DFT results

Q: What does DFT-HSE06 give for zirconium substituting for platinum (Zr_Pt) in trigonal PtS3Se5Sn3 [#156] (1 out of 4)?
A: The calculated largest E_g near the Fermi energy is 1.209 eV and the calculated gap between the highest occupied and lowest unoccupied levels is 1.209 eV.

Q: What does DFT-r2SCAN give for the (11-20) surface of V4InC2As [P-6m2] (4.5 Å film)?
A: The electronic density of states near the Fermi level (within about 0.2 eV) is 0.531 states/eV per atom.

Task: estimate the rVV10 result for hexagonal In2SSe [#186] (remark: without LO-TO splitting).
Answer: maximum zone-center phonon frequency (no LO-TO splitting) 260 cm⁻¹

Task: estimate the r²SCAN+SOC result for the (110) surface of Y3Au2Zn [P4/mmm] (7.5 Å film).
Answer: surface energy per unit area 1.13 J/m²

Q: What does optB88-vdW give for the (010) surface of ZrNb2C3 [Immm] (9.0 Å film)?
A: The WF is 3.83 eV.

Task: estimate the DFT-HSE06 result for the (100) surface of Zn3SSeTe [Imm2] (10.1 Å film).
Answer: surface energy per unit area 0.31 J/m²

Q: What does DFT-r2SCAN give for zinc substituting for copper (Zn_Cu) in beta-CCuNS [#186] (1 out of 8)?
A: The calculated largest E_g near the Fermi energy is 1.447 eV and the calculated gap between the highest occupied and lowest unoccupied levels is 0.000 eV.
As measured, undoped CCuNS (P63mc) has a band gap of 3.6 eV.

Q: What does r²SCAN+rVV10 give for the (100) surface of MgAg2GeS4 [I-4] (14.1 Å film)?
A: The ionization potential is 6.29 eV.

Task: estimate the BLYP result for Ta substituting for Zr (7-fold site) in Zr3CoSi3 [C2/m] (1 in 18) (remark: doubtful: it includes the strain energy of another functional's geometry).
Answer: substitutional energy 1.16 eV

Task: estimate the PBEsol+DMFT result for monoclinic I4MgV [#10].
Answer: largest persistent d-electron local moment in the paramagnet 3.020 μB and largest instantaneous d-shell magnetic moment 3.109 μB

Task: estimate the HSEsol result for a (110) slab of stetindite (CeO4Si) (4.9 Å slab).
Answer: calculated bandgap 3.40 eV

Q: What does PET-OMat-S (machine-learned potential) give for a (001) slab of orthorhombic GeLaPt2 [#63] (12.5 Å slab)?
A: The surface energy per unit area is 0.92 J/m².